AgZnGaTe$_3$ in I-42d, temperature: 300 / Boltzmann equation in r²SCAN / orientation-averaged phonon thermal conductivity at room temperature from r²SCAN Boltzmann transport calculations: 2.65 W/mK / κ$_{lat}$ along the lowest-conductivity axis (T = 300 K, r²SCAN): 2.27 W/mK / ratio of maximum to minimum directional lattice thermal conductivity at room temperature from the Boltzmann transport equation with the r2SCAN functional: 1.25 / mean relative phonon linewidth at room temperature (BTE, r2SCAN): 2.02 %
Mg$_3$SeS$_2$ in C2/c, temperature: 300 / Boltzmann equation in r²SCAN / orientation-averaged phonon thermal conductivity at room temperature from r²SCAN Boltzmann transport calculations: 4.80 W/mK / lowest directional κ$_L$ at room temperature (r2SCAN, phonon BTE): 4.50 W/mK / ratio of maximum to minimum directional lattice thermal conductivity at room temperature from the Boltzmann transport equation with the r2SCAN functional: 1.20 / mean relative phonon linewidth at room temperature (BTE, r2SCAN): 2.20 %
BiSc$_3$S$_6$ in Fdd2, temperature: 300 / Boltzmann equation in r²SCAN+rVV10 / orientation-averaged phonon thermal conductivity at room temperature from r²SCAN Boltzmann transport calculations: 2.33 W/mK / lowest directional κ$_L$ at room temperature (r2SCAN, phonon BTE): 2.08 W/mK / ratio of maximum to minimum directional lattice thermal conductivity at room temperature from the Boltzmann transport equation with the r2SCAN functional: 1.19 / mean phonon Γ/ω (r2SCAN+vdW, 300 K): 2.2 % / relative coherence contribution to the lattice thermal conductivity at room temperature (dispersion-corrected r2SCAN): 11.4 %
La$_2$SnTe in I4$_1$/amd, temperature: 300 / Boltzmann equation in r²SCAN (remark: without scattering by electrons; metallic, and in good metals electrons carry most of the heat; the lattice part leaves out scattering by electrons, so may be too high) / orientation-averaged phonon thermal conductivity at room temperature from r²SCAN Boltzmann transport calculations: 17.74 W/mK / lowest directional κ$_L$ at room temperature (r2SCAN, phonon BTE): 14.30 W/mK / ratio of maximum to minimum directional lattice thermal conductivity at room temperature from the Boltzmann transport equation with the r2SCAN functional: 1.36
ordered CdTe$_{0.25}$Se$_{0.25}$S$_{0.5}$ in I-4, temperature: 300 / Boltzmann equation in r²SCAN / orientation-averaged phonon thermal conductivity at room temperature from r²SCAN Boltzmann transport calculations: 4.95 W/mK / lowest directional κ$_L$ at room temperature (r2SCAN, phonon BTE): 4.80 W/mK / ratio of maximum to minimum directional lattice thermal conductivity at room temperature from the Boltzmann transport equation with the r2SCAN functional: 1.05 / r2SCAN average phonon linewidth-to-frequency ratio at room temperature: 1.9 % / proportion of κ$_L$ due to wave-like phonon tunnelling at room temperature (Boltzmann equation, r2SCAN): 1.72 %
ZnSnSbP in I212121, temperature: 300 / Boltzmann equation in r²SCAN+rVV10 / orientation-averaged phonon thermal conductivity at room temperature from r²SCAN Boltzmann transport calculations: 12.87 W/mK / smallest principal value of the lattice thermal conductivity tensor at room temperature from r²SCAN with van der Waals interactions: 10.86 W/mK / κ$_{lat}$ anisotropy (most conductive over least conductive direction) at room temperature in r2SCAN with a dispersion correction: 1.33 / mean phonon Γ/ω (r2SCAN+vdW, 300 K): 0.7 % / proportion of κ$_L$ due to wave-like phonon tunnelling at room temperature (Boltzmann equation, r2SCAN): 1.00 %
Zn3In2Te6 in C2, temperature: 300 / Boltzmann equation in r²SCAN+rVV10 / orientation-averaged phonon thermal conductivity at room temperature from r²SCAN Boltzmann transport calculations: 4.10 W/mK / lowest directional κ$_L$ at room temperature (r2SCAN, phonon BTE): 3.32 W/mK / ratio of maximum to minimum directional lattice thermal conductivity at room temperature from the Boltzmann transport equation with the r2SCAN functional: 1.40 / mean relative phonon linewidth at room temperature (BTE, r2SCAN): 1.05 % / proportion of κ$_L$ due to wave-like phonon tunnelling at room temperature (Boltzmann equation, r2SCAN): 1.92 %
Zn$_2$GaO$_2$N in P6$_3$mc, temperature: 300, grain: 20 / Boltzmann equation in r²SCAN / orientation-averaged phonon thermal conductivity at room temperature from r²SCAN Boltzmann transport calculations: 47.19 W/mK / lowest directional κ$_L$ at room temperature (r2SCAN, phonon BTE): 35.90 W/mK / ratio of maximum to minimum directional lattice thermal conductivity at room temperature from the Boltzmann transport equation with the r2SCAN functional: 1.47 / mean relative phonon linewidth at room temperature (BTE, r2SCAN): 0.77 % / proportion of κ$_L$ due to wave-like phonon tunnelling at room temperature (Boltzmann equation, r2SCAN): 0.29 % / r2SCAN orientationally averaged lattice thermal conductivity κ$_{lat}$ for 20 nm grains at room temperature: 9.21 W/mK
Zn4Se3S in I-42m, temperature: 300 / Boltzmann equation in r²SCAN+rVV10 / orientation-averaged phonon thermal conductivity at room temperature from r²SCAN Boltzmann transport calculations: 17.51 W/mK / lowest directional κ$_L$ at room temperature (r2SCAN, phonon BTE): 17.08 W/mK / ratio of maximum to minimum directional lattice thermal conductivity at room temperature from the Boltzmann transport equation with the r2SCAN functional: 1.07 / mean phonon Γ/ω (r2SCAN+vdW, 300 K): 1.2 %
Cu2ZnGeTeS3 in P1, temperature: 300 / Boltzmann equation in r²SCAN+rVV10 / orientation-averaged phonon thermal conductivity at room temperature from r²SCAN Boltzmann transport calculations: 6.99 W/mK / lowest directional κ$_L$ at room temperature (r2SCAN, phonon BTE): 6.71 W/mK / ratio of maximum to minimum directional lattice thermal conductivity at room temperature from the Boltzmann transport equation with the r2SCAN functional: 1.09 / mean relative phonon linewidth at room temperature (BTE, r2SCAN): 2.30 % / proportion of κ$_L$ due to wave-like phonon tunnelling at room temperature (Boltzmann equation, r2SCAN): 1.47 %
HgCd$_4$Ga$_2$Se$_8$ in I-4m2, temperature: 300 / Boltzmann equation in r²SCAN+rVV10 / orientation-averaged phonon thermal conductivity at room temperature from r²SCAN Boltzmann transport calculations: 1.75 W/mK / lowest directional κ$_L$ at room temperature (r2SCAN, phonon BTE): 1.64 W/mK / ratio of maximum to minimum directional lattice thermal conductivity at room temperature from the Boltzmann transport equation with the r2SCAN functional: 1.21 / mean relative phonon linewidth at room temperature (BTE, r2SCAN): 2.54 % / proportion of κ$_L$ due to wave-like phonon tunnelling at room temperature (Boltzmann equation, r2SCAN): 6.85 %
Cu$_3$TaTe$_4$ in P-43m, temperature: 300 / Boltzmann equation in r²SCAN / orientation-averaged phonon thermal conductivity at room temperature from r²SCAN Boltzmann transport calculations: 4.43 W/mK / lowest directional κ$_L$ at room temperature (r2SCAN, phonon BTE): 4.43 W/mK / ratio of maximum to minimum directional lattice thermal conductivity at room temperature from the Boltzmann transport equation with the r2SCAN functional: 1.00 / r2SCAN average phonon linewidth-to-frequency ratio at room temperature: 1.3 % / proportion of κ$_L$ due to wave-like phonon tunnelling at room temperature (Boltzmann equation, r2SCAN): 0.98 %
PbSnS$_2$ in P2$_1$/m, temperature: 300 / Boltzmann equation in r²SCAN+rVV10 / orientation-averaged phonon thermal conductivity at room temperature from r²SCAN Boltzmann transport calculations: 1.78 W/mK / lowest directional κ$_L$ at room temperature (r2SCAN, phonon BTE): 0.88 W/mK / ratio of maximum to minimum directional lattice thermal conductivity at room temperature from the Boltzmann transport equation with the r2SCAN functional: 3.11 / mean relative phonon linewidth at room temperature (BTE, r2SCAN): 3.45 % / proportion of κ$_L$ due to wave-like phonon tunnelling at room temperature (Boltzmann equation, r2SCAN): 7.98 % [experiment: PbSnS2 (alloy, Pnma): thermal conductivity = 0.4 W/(m K) (95% dense, 295 K, laser flash)]
chalcopyrite ZnSnP$_2$ in I-42d, temperature: 300, grain: 1 / Boltzmann equation in r²SCAN+rVV10 / orientation-averaged phonon thermal conductivity at room temperature from r²SCAN Boltzmann transport calculations: 40.35 W/mK / lowest directional κ$_L$ at room temperature (r2SCAN, phonon BTE): 39.92 W/mK / ratio of maximum to minimum directional lattice thermal conductivity at room temperature from the Boltzmann transport equation with the r2SCAN functional: 1.03 / mean relative phonon linewidth at room temperature (BTE, r2SCAN): 0.34 % / proportion of κ$_L$ due to wave-like phonon tunnelling at room temperature (Boltzmann equation, r2SCAN): 0.43 % / average lattice thermal conductivity at room temperature for a grain size of 1 nm (BTE, r2SCAN): 0.597 W/mK [experiment: thermal conductivity = 4.2 W/(m K) (polycrystal, 300 K, flash thermal diffusivity)]
CdGaSbS in Pmn2$_1$, temperature: 300 / Boltzmann equation in r²SCAN+rVV10 / orientation-averaged phonon thermal conductivity at room temperature from r²SCAN Boltzmann transport calculations: 9.35 W/mK / lowest directional κ$_L$ at room temperature (r2SCAN, phonon BTE): 7.78 W/mK / ratio of maximum to minimum directional lattice thermal conductivity at room temperature from the Boltzmann transport equation with the r2SCAN functional: 1.44 / mean relative phonon linewidth at room temperature (BTE, r2SCAN): 1.06 % / proportion of κ$_L$ due to wave-like phonon tunnelling at room temperature (Boltzmann equation, r2SCAN): 0.52 %
Sr2Ti3O8 in Pmmn, temperature: 300 / Boltzmann equation in r²SCAN / orientation-averaged phonon thermal conductivity at room temperature from r²SCAN Boltzmann transport calculations: 4.50 W/mK / lowest directional κ$_L$ at room temperature (r2SCAN, phonon BTE): 3.32 W/mK / ratio of maximum to minimum directional lattice thermal conductivity at room temperature from the Boltzmann transport equation with the r2SCAN functional: 1.84 / r2SCAN average phonon linewidth-to-frequency ratio at room temperature: 2.9 % / proportion of κ$_L$ due to wave-like phonon tunnelling at room temperature (Boltzmann equation, r2SCAN): 18.56 %